TlNa2KBrCl3 [Pm, #6], biaxially strained by -3% in the (001) plane by CAM-B3LYP (remark: without LO-TO splitting) → highest zone-center phonon 180 cm⁻¹
SbTe2Se3 [Pm, #6] by PET-OMAD-S (machine-learned potential) (remark: doubtful: the cell and its end members may not have kept one structure) → energy of mixing from SbTe5 and SbSe5 in the P2/m structure -36.99 meV/atom
Ba2AgCuTe2F2 [P-4m2], at 4 GPa by r²SCAN (remark: without LO-TO splitting) → highest zone-center phonon 264 cm⁻¹
β-Y2Si2O7 by LDA → volume 12.6 Å³ per atom; vs measured: volume 12.91 Å³/atom (100 K, diffraction)
β-Si3N4 [P63/m] by LDA → mean electronic relative permittivity 4.262, long-wavelength refractive index (mean over directions) 2.064, birefringence (extraordinary less ordinary index) 0.020; vs measured: electronic permittivity 4, refractive index 2.04 (β, single crystal, at 589 nm, along c, immersion)
SrO2 [Immm, #71], uniaxial [100] strain of +2% by PBEsol (remark: without LO-TO splitting) → highest zone-center phonon 883 cm⁻¹; vs measured: unstrained SrO2 (I4/mmm): highest zone-centre phonon 865 cm⁻¹ (powder, Raman)
L12 Ni3Ge, uniaxial [111] strain of -0.8% by r²SCAN → lattice constant a 3.528 Å, density 9.403 g/cm³, mean distance to the nearest neighbour 2.486 Å, shortest distance from Ge to its first shell of neighbours 2.486 Å, longest distance from Ge to its first shell of neighbours 2.503 Å, mean transverse strain 0.217 %; vs measured: unstrained Ni3Ge (ordered Cu3Au type, Pm-3m): a = 3.57 Å
CuSrBaAs2 [Cmc21, #36] by AM05 → density of states within about 0.2 eV of the Fermi level 0.631 states/eV per atom
TaHf3As [Pm-3m, #221] by WC → formation energy 0.41 eV per atom
SbSe2 [C2/m] by B3LYP+SOC → calculated band gap 1.50 eV
Ta2O5 [Pmmn, #59] by r²SCAN → lattice constant a 3.836 Å, lattice constant b 13.01 Å, lattice constant c 3.875 Å, density 7.590 g/cm³; vs measured: Ta2O5 (orthorhombic): density 8.02 g/cm³ (theoretical density)
Al2SrO4 [P6322, #182] by r²SCAN → formation energy -3.28 eV per atom; vs measured: Al2SrO4 (P21): formation enthalpy -2338.9 kJ/mol (298 K)
BaCdPt2Ga [I-4m2] by r²SCAN → density 10.43 g/cm³, mean distance to the nearest neighbour 2.832 Å, lattice constant a 4.439 Å, lattice constant c 11.47 Å, mean distance from the Ga site to its 8 nearest neighbours 2.912 Å
Hg3SSeTe [P3m1, #156], using the Cd3SSeTe cell parameters by PBEsol → mean distance to the nearest neighbour 2.609 Å, mean distance from the Hg site to its 4 nearest neighbours 2.660 Å
K2PCl5 [I4mm] by HSE06 → calculated band gap 3.89 eV
SnTiCa2O6 [Fm-3m, #225] by HISS → Poisson's ratio (Hill average) 0.295, longitudinal speed of sound in a polycrystal 8.258 km/s, transverse speed of sound in a polycrystal 4.449 km/s, elastic Debye temperature 646.7 K
SnNiPdTi [F-43m, #216] by PBEsol → formation energy -0.53 eV per atom
TiNb2Sb [P42/mmc] by MACE-MPA-0 (machine-learned potential) (remark: without LO-TO splitting) → highest zone-center phonon 308 cm⁻¹
Ga5Hf3 [Pmmm, #47] by r²SCAN (remark: without LO-TO splitting) → highest zone-center phonon 217 cm⁻¹
c-Zr3N4 [I-43d] by HSE06 (remark: without LO-TO splitting) → highest zone-center phonon 687 cm⁻¹
BaSb2Te4 [R-3m, #166] by r²SCAN+rVV10 → calculated smallest direct gap 0.496 eV
CuHfP [P-6m2, #187] by r²SCAN → elastic constant C33 241.7 GPa, elastic constant C44 111.0 GPa, Poisson's ratio (Hill average) 0.280, longitudinal speed of sound in a polycrystal 5.349 km/s, transverse speed of sound in a polycrystal 2.955 km/s, elastic Debye temperature 400.6 K
MoNa2O2Se2 [C2/c, #15] by HISS (remark: doubtful: it relaxed to a cell whose proportions differ from the given one's by over 8%; without LO-TO splitting) → highest zone-center phonon 960 cm⁻¹
LaInTe2 [R3m] by PBEsol → volume 35.8 Å³ per atom